Simulation summary

rVV10 run on ZrTiSe4 (space group P2/m) finished: volume = 24.2 Å³/atom; vs experiment: volume 23.13 Å³/atom (diffraction)
DFT (r2SCAN) run on Be2GePbP4 (space group I-4) finished: volume = 19.1 Å³/atom
DFT (PBEsol) run on LaTiAs (space group P4/nmm) finished: formation energy = -0.98 eV/atom
PBEsol+SOC run on triclinic ZrAuCl6 (zirconium gold chloride) (space group P-1) finished: density of states within about 0.2 eV of the Fermi level = 0.567 states/eV per atom
HISS run on cubic Ag3AsSe4 (space group P-43m), ε_biax = -0.8% in the (111) plane finished: energy relative to the unstrained cell = 0.696 meV/atom, mean in-plane stress, positive in tension = -0.533 GPa
hybrid DFT (HSE06) run on tetragonal CuGa2S4 (copper gallium sulfide) (space group I-4) (remark: doubtful: the run may have ended in a false, metastable or unconverged electronic or spin state) finished: density of states within about 0.2 eV of the Fermi level = 0.657 states/eV per atom
DFT (PBEsol) run on tetragonal MgCdZn2O4 (magnesium cadmium zinc oxide) (space group P-42m) finished: hole mass (harmonic mean over directions) = 0.481 m_e, shear modulus (Hill average) = 32.50 GPa, Young's modulus (Hill average) = 89.84 GPa, elastic constant C11 = 149.5 GPa, elastic constant C12 = 117.1 GPa
optPBE-vdW run on tetragonal Ba-Au-In compound BaAuIn3 (space group I4mm) finished: bulk modulus = 42 GPa
r²SCAN+D3(BJ) run on trigonal Hf2SnSe6 (hafnium tin selenide) (space group P-3m1) (remark: without LO-TO splitting) finished: highest zone-center phonon frequency = 266 cm-1
PBEsol+U run on hexagonal AgCuGa2O4 (silver copper gallium oxide) (space group P-6m2), at 1.5 gigapascals (remark: without LO-TO splitting) finished: highest zone-center phonon frequency = 726 cm-1
rVV10 run on trigonal Mg2Al2Te4Se (space group P-3m1), +0.5% strain applied along the [1-100] axis (remark: without LO-TO splitting) finished: highest zone-center phonon frequency = 388 cm-1
DFT (r2SCAN) run on BeCd2Zn2Te5 (space group R3m) finished: mean electron effective mass = 0.12 m_e